Simulation summary

We ran DFT (r2SCAN) on KHf8C2N8 [P2/m] (no spin) and found that its mean atomic volume is 14.1 Å^3/atom.

We ran DFT (r2SCAN) on LaAuAl3 [I4mm] and found that its mean atomic volume is 20.8 Å^3/atom.

We ran DFT (r2SCAN) on Lu$_{2}$Pd$_{2}$Pb [P4/mbm] and found that its mean atomic volume is 21.3 Å^3/atom. Experiment gives Lu2Pd2Pb (P4/mbm) a volume of 21.07 Å³/atom (diffraction).

When MgCo$_{4}$Si$_{2}$ [P4$_{2}$/mnm] is calculated with DFT (r2SCAN), the mean atomic volume is 12.4 Å^3/atom.

When Co2Cr3O12 [R-3] is calculated with DFT (r2SCAN), the mean atomic volume is 13.1 Å^3/atom.

We ran DFT (r2SCAN) on CuAgAu$_{2}$ [P4/mmm] and found that its mean atomic volume is 15.9 Å^3/atom.

We ran DFT (r2SCAN) on ScNiAs [P6$_{3}$/mmc] and found that its mean atomic volume is 15.8 Å^3/atom.

We ran HSE06+D3 on α-BeCl2 [Ibam] and found that its mean atomic volume is 21.6 Å^3/atom. Experiment gives it a volume of 22.58 Å³/atom (diffraction).